{"compound": "CdZnSe2", "space_group": "R3m, No. 160", "system": "(11-20) face, 6.2 Å thin film", "lab value": "bulk CdZnSe2 (alloy, F-43m): band gap 2.1 eV (experimental value quoted from Adachi's 2009 compilation)", "method": "HSE06@PBE", "calculated smallest direct gap [eV]": 2.503}
{"compound": "Sn2S3Se", "space_group": "Cm, No. 8", "system": "two-dimensional (2D) nanosheet, 2 ML", "method": "HSE06@PBE", "calculated smallest direct gap [eV]": 1.835}